First-principles data

Compound, Space group, System, Functional, Remark, Result, lab value
Na2H6SnS6, -, nanosheet, HSE06@PBE, -, electron affinity 2.6 eV, -
Mg2LaTe3F, "P-6m2, hexagonal", -, DFT-PBE, -, volume 26 Å³ per atom, -
NaInI4, -, nanosheet, DFT-PBE, -, ionization potential 6.4 eV, -
HfZrO4, P4/nbm, on the lattice of HfTiO4, DFT-HSE06, -, calculated smallest direct gap 5.364 eV, -
PtMo3Te8, "Pmm2, orthorhombic", +1.5% biaxial strain in the (010) plane, rVV10, -, "density of states within about 0.4 eV of the Fermi level 0.431 states/eV per atom; energy relative to the unstrained cell 3.803 meV/atom; mean in-plane stress, positive in tension 1.509 GPa", -
In3Al2N4Sb, "Cm, monoclinic", -, DFT-PBEsol, -, lowest optical phonon at the zone centre (negative if imaginary) 63.64 cm⁻¹, -
ordered EuS0.5Te0.5, "P4/mmm, tetragonal", +1% uniaxial strain along [001], DFT-PBE, doubtful, density of states within about 0.2 eV of the Fermi level 0.663 states/eV per atom; spin polarisation near the Fermi level 84.72 %, -
Co5Pt3Ni2, P4/mmm, -, DFT-PBEsol, -, density of states within about 0.2 eV of the Fermi level 1.310 states/eV per atom; spin polarisation near the Fermi level -71.09 %; largest spin moment on one atom 1.785 μB, -
KMgH3, Pm-3m, +1.5% biaxial strain in the (001) plane, DFT-r2SCAN, without LO-TO splitting, highest zone-center phonon frequency 1249 cm⁻¹, -
ordered Ge0.75Sn0.25, "P-4m2, tetragonal", -1% biaxial strain in the (100) plane, rSCAN, -, volume 26 Å³ per atom, -
BCT-ZnO, -, +1% biaxial strain in the (001) plane, DFT-PBE, -, lattice constant a 5.679 Å; lattice constant c 3.256 Å; density 5.149 g/cm³; mean distance to the nearest neighbour 1.977 Å; shortest distance from Zn to its first shell of neighbours 1.977 Å; longest distance from Zn to its first shell of neighbours 2.046 Å, "unstrained ZnO (zincite, P63mc): density = 5.606 g/cm³"
Sr2RuSnO6, P4/mmm, -, MACE-MPA-0 (machine-learned potential), -, shear modulus (Hill average) 69.66 GPa; Young's modulus (Hill average) 181.1 GPa; elastic constant C11 237.6 GPa; elastic constant C12 113.3 GPa; elastic constant C13 99.57 GPa; elastic constant C33 256.4 GPa, -
HSnPSe3, -, nanosheet, LAK, -, ionization potential 5.4 eV, -
As4Sb2STe8, C2/m, -, r2SCAN+rVV10, -, mean distance from the As site to its 6 nearest neighbours 2.863 Å, -
Sc2InAl2N5, "Immm, orthorhombic", +3% uniaxial strain along [100], DFT-r2SCAN, -, mean electron effective mass 0.70 electron masses, -
Ga3AlSb4, R3m, +3.38% shear strain between [0001] and [1-100], DFT (LDA), -, energy relative to the unstrained cell 2.916 meV/atom; shear stress 0.992 GPa, -
SrMg, Pm-3m, at 2 GPa, DFT (LDA), without LO-TO splitting, highest zone-center phonon frequency 198 cm⁻¹, -
HfGeO4, "Pmn21, orthorhombic", -, DFT-PBE, -, volume 11 Å³ per atom, HfGeO4 (I41/a): volume = 10.34 Å³/atom (diffraction)
Ge7Si5, "P3m1, trigonal", -, SCAN, doubtful: the gap is so narrow that the bands may be inverted, mean electron effective mass 0.25 electron masses, -
Sn2Si3C4Ge, "Cm, monoclinic", +3% biaxial strain in the (001) plane, DFT-r2SCAN, -, calculated band gap 0.0 eV, -
MgZnSe2, R3m, -, DFT-PBEsol, -, calculated band gap 1.6 eV, -
AuCuSn2, P-3m1, -, PET-OMat-S (machine-learned potential), -, elastic constant C44 27.04 GPa; Poisson's ratio (Hill average) 0.352; longitudinal speed of sound in a polycrystal 3.242 km/s; transverse speed of sound in a polycrystal 1.550 km/s; elastic Debye temperature 186.3 K, -
ordered Ga0.5Al0.5Sb, "R3m, rhombohedral", -, SevenNet-l3i5 (machine-learned potential), without LO-TO splitting, highest zone-center phonon frequency 264 cm⁻¹, -
Al4HfTiO10, Amm2, -2.4% biaxial strain in the (001) plane, MACE-MPA-0+D3(BJ) (machine-learned potential), -, "energy relative to the unstrained cell 14.19 meV/atom; mean in-plane stress, positive in tension -9.092 GPa", -
InScSeTe2, R3m, -, MACE-MPA-0 (machine-learned potential), doubtful: it includes the strain energy of another functional's geometry, formation energy -0.8 eV per atom, -
YTiZr2, "P3m1, trigonal", -, DFT-r2SCAN, doubtful: it includes the strain energy of another functional's geometry, formation energy 0.1 eV per atom, -
Ga3AlP2As2, "Pmm2, orthorhombic", -, DFT-PBE, -, volume 22 Å³ per atom, -
IrO2, "P42/mnm, tetragonal", -3% uniaxial strain along [110], PET-OMat-S (machine-learned potential), -, "energy relative to the unstrained cell 13.17 meV/atom; uniaxial stress, positive in tension -13.33 GPa", -
Hf5CuSn3, P63/mcm, -, DFT-r2SCAN, -, volume 20 Å³ per atom, -
Al2AsSb, P-4m2, +3% biaxial strain in the (001) plane, LAK, without LO-TO splitting, highest zone-center phonon frequency 344 cm⁻¹, -
Zn3O4, "Fd-3m, cubic", -1.2% biaxial strain in the (111) plane, MACE-MPA-0 (machine-learned potential), -, volume 11 Å³ per atom, -
Ta3VO10, "Pm, monoclinic", -0.8% biaxial strain in the (001) plane, DFT-PBEsol, -, mean electron effective mass 2.38 electron masses, -